First-principles data

Ta₄CuAgAl₆ (space group C2/m) / SOGGA / computed bandgap 0.0 eV
aluminium antimonide / GLLB-SC / computed bandgap 2.1 eV; vs experiment: band gap 1.65 eV (zincblende)
ordered Mg₀.₅Zn₀.₅O (space group R3̄m) / r2SCAN0 / computed bandgap 5.7 eV; vs experiment: Mg0.5Zn0.5O (alloy, P63mc): band gap 4.5 eV (film)
Al4N2PSb (space group Pm), +0.5% uniaxial strain along [001] / HSE06 hybrid DFT / computed bandgap 0.0 eV